## K3NaSn2S6 (C2/m)
r2SCAN+rVV10 results
density: 3.30 g/cm³
energy above competing phases: 10 meV/atom
cohesive energy: 3.51 eV/atom

## orthorhombic Na<sub>2</sub>Al<sub>2</sub>Te<sub>3</sub>S (Cmcm)
HSE06 hybrid DFT results
calculated band gap: 2.46 eV

## monoclinic MgCd<sub>2</sub>BeS<sub>4</sub> (Pc)
r2SCAN+rVV10 results
energy of formation: -1.09 eV/atom

## hexagonal EuTl<sub>3</sub> (P6<sub>3</sub>/mmc)
r2SCAN meta-GGA results
volume: 28.5 Å³/atom
experiment: EuTl3 (Pm-3m): volume 26.26 Å³/atom (diffraction)

## tetragonal Sc<sub>5</sub>Hf<sub>2</sub>Ta<sub>3</sub>Os<sub>10</sub> (I4/mmm)
r2SCAN meta-GGA results
shear modulus: 125 GPa
Young's modulus: 317 GPa

## ErPt (Pnma)
r2SCAN meta-GGA results
mean energy of a set of vacancies: 1.96 eV

## orthorhombic MgGaAsSe (Pmn2<sub>1</sub>)
DFT (PBEsol) results
shear modulus: 24 GPa
Young's modulus: 63 GPa

## orthorhombic trirhenium nonaiodide (ReI<sub>3</sub>) (Pmmn)
r2SCAN+rVV10 results
shear modulus: 11 GPa
Young's modulus: 27 GPa